DFT results

HSE06 run on Ti3Sn2O8 [R-3m] finished: calculated band gap = 2.3 eV
HSE06 run on Ba3GeS4 [Pmn21] finished: calculated band gap = 2.1 eV
HSE06 run on wadeite-type K2HfSi3O9 finished: calculated band gap = 6.6 eV
HSE06 run on nickel scandium ruthenium telluride (NiSc2RuTe2) [I-42d, No. 122] finished: calculated band gap = 0.7 eV
HSE06 run on zinc indium sulfide (ZnIn2S4) [I-4, No. 82] finished: calculated band gap = 2.7 eV; vs experiment: ZnIn2S4 (phase not stated): optical gap 2.58 eV (powder, direct Tauc plot, solvothermal in ethylene glycol at 120 C, diffuse reflectance)
DD-r²SCANH with spin-orbit coupling run on β-Ag2MoO4 finished: calculated band gap = 4.2 eV; vs experiment: optical gap 3.38 eV (the highest of five samples, the lowest being 3.30 eV, at an unstated temperature, by diffuse reflectance, on a powder)
r2SCAN run on Rh-Hf-Sn compound Rh2HfSn [I4/mmm, No. 139] finished: calculated band gap = 0.0 eV
r²SCAN+rVV10 run on ZrInB [P-3m1] finished: calculated band gap = 0.0 eV